Calculated properties

Task: estimate the PET-OMat-S (machine-learned potential) result for CeSF (space group P4/nmm) (ε_biax = +0.75% in the (001) plane).
Answer: strain energy 0.839 meV/atom and ⟨σ∥⟩ (tension positive) 0.932 GPa

Q: What does rVV10 give for C2H14F4O5SZr (space group P-1)?
A: The computed band gap is 4.65 eV.

Q: What does PET-OMat-S+D3(BJ) (machine-learned potential) give for CdZn5S6 (space group R3) (+4.5% uniaxial strain along [11-20])?
A: The strain energy is 10.23 meV/atom and the stress along the uniaxial loading direction (positive for tension) is 3.597 GPa.

Q: What does HSE give for Ta2MoMn (space group Fm-3m)?
A: The mean atomic volume is 15.4 Å3/atom.

Task: estimate the r2SCAN+rVV10 result for Mn2Fe2Pt4Ni5 (space group Cm).
Answer: computed band gap 0.00 eV

Task: estimate the LDA (VWN) result for ZrCrAl6 (space group P4/mmm).
Answer: net magnetic moment μ 0.17 Bohr magnetons per atom

Task: estimate the GGA-PBEsol result for Mg2ZnCdO4 (space group P-1).
Answer: optical absorption threshold at 10 per micron 3.228 eV, reflectance R at λ = 589 nm 15.01 %, RI at 589 nm 2.265, optical extinction coefficient at a wavelength of 589 nm 0.006, RI at 193 nm 1.994 and optical extinction coefficient at a wavelength of 193 nm 0.799

Task: estimate the HSE result for LiNbO3-type ZnGeO3 (ε_biax = -0.8% in the (11-20) plane).
Answer: computed minimum direct band gap 3.750 eV and median ħω of optical transitions 12.02 eV

Task: estimate the r²SCAN result for MgCu2SiTe4 (space group Amm2).
Answer: computed band gap 0.00 eV

Task: estimate the GGA-PBEsol result for Ni2CuIn2 (space group P3m1).
Answer: mean atomic volume 15.6 Å3/atom

Task: estimate the r²SCAN result for Ta2O5 (space group C2/m) (+0.8% uniaxial strain along [001]) (remark: doubtful: it relaxed to a cell whose proportions differ from the given one's by over 8%).
Answer: hole effective mass (harmonic mean over directions) 1.273 m₀, strain energy -0.060 meV/atom and stress along the uniaxial loading direction (positive for tension) 0.052 GPa

Q: What does r²SCAN give for MnIrNiAl (space group Pmmm) (remark: doubtful: it relaxed to a cell whose proportions differ from the given one's by over 8%)?
A: The net magnetic moment μ is 1.18 Bohr magnetons per atom.

Q: What does LDA+U give for LuNiSi (space group I4_1md)?
A: The computed band gap is 0.00 eV.

Measurements on TiO2 (anatase, I41/amd) find an electron mass of 1 m_e (single crystal).
Task: estimate the r2SCAN+D3(BJ) result for rutile TiO2 (space group P4_2/mnm).
Answer: electron effective mass m* 0.88 m₀

Task: estimate the r²SCAN result for Cs2TaBr6 (space group Fm-3m).
Answer: formation energy -1.66 eV/atom

Q: What does r2SCAN+D3(BJ) give for W4Te7S (space group Pm) (ε_biax = +0.75% in the (001) plane)?
A: The lattice constant a is 6.210 Å, the length of lattice vector b is 3.480 Å, the lattice parameter c is 14.06 Å, the calculated density is 9.076 g/cm3, the ⟨dNN⟩ is 2.693 Å and the shortest center-to-vertex distance in the W coordination polyhedron is 2.514 Å.

Task: estimate the PET-OMat-S (machine-learned potential) result for Nb4ZnAlC2 (space group P-6m2).
Answer: softest optical mode frequency at q = 0 (negative if unstable) 68.57 1/cm

Task: estimate the PET-MAD-S 1.6 (machine-learned potential) result for MoNiAg2Al6 (space group Amm2) (-2% uniaxial deformation along [100]).
Answer: strain energy 3.294 meV/atom and stress along the uniaxial loading direction (positive for tension) -3.464 GPa

Q: What does LDA give for InNiSb (space group F-43m)?
A: The softest optical mode frequency at q = 0 (negative if unstable) is 151.1 1/cm.

Task: estimate the GGA-PBEsol result for Hg2PbBi5 (space group Cm) (ε_biax = +1.6% in the (010) plane).
Answer: mean atomic volume 29.5 Å3/atom

Q: What does r²SCAN give for Mn4SiC2As (space group P-6m2) (remark: not the ground state; doubtful)?
A: The formation energy is -0.10 eV/atom.

Q: What does r²SCAN give for AgNaMnTe2 (space group F222) (remark: doubtful)?
A: The electron effective mass m* is 0.66 m₀.

Measurements on RuSi0.5Ge0.5 (alloy, P213) find a band gap of 0.2 eV (electrical transport).
Q: What does HSE give for Ru2SiGe (space group P2_1)?
A: The computed band gap is 0.63 eV.

When unstrained GeSe (orthorhombic distorted rocksalt, Pnma) is measured, the band gap is 1.1 eV.
Q: What does r2SCAN+rVV10 give for alpha-GeSe (space group Pnma) (ε_biax = -1.5% in the (001) plane)?
A: The computed band gap is 0.98 eV.

Q: What does HSE give for LaNiNb2O7Cl (space group P4/mmm)?
A: The computed band gap is 2.94 eV.

Q: What does GGA-PBEsol give for Ag2In3Bi (space group Fmm2)?
A: The B0 is 64 GPa.

Task: estimate the LDA result for a 2D sheet of W2S2SeTe (remark: doubtful).
Answer: IP 5.45 eV

Task: estimate the HSE result for BaSc2Se4O12 (space group P-1).
Answer: formation energy -1.95 eV/atom

Task: estimate the LDA result for Ca2MgHg4Ga3 (space group P-4m2) (at the lattice parameters of Ca2MgAu4Ga3).
Answer: density of states within about 0.2 eV of the Fermi energy 0.385 states/eV per atom

Task: estimate the GGA-PBEsol result for BaSrCo2O6 (space group P4/mmm) (initial structure: P4/mmm).
Answer: mean atomic volume 11.3 Å3/atom

Q: What does TPSS give for YbCu2 (space group Fd-3m) (remark: doubtful: it includes the strain energy of another functional's geometry)?
A: The formation energy is -0.22 eV/atom.

Task: estimate the r²SCAN result for YTlSeTe (space group P-6m2).
Answer: elastic constant C13 24.01 GPa, elastic constant C33 66.76 GPa, elastic constant C44 21.21 GPa, Poisson's ratio νH in the Hill approximation 0.265, speed of sound (longitudinal, polycrystalline) 3.188 km s⁻¹ and transverse acoustic velocity vT in polycrystalline form 1.804 km s⁻¹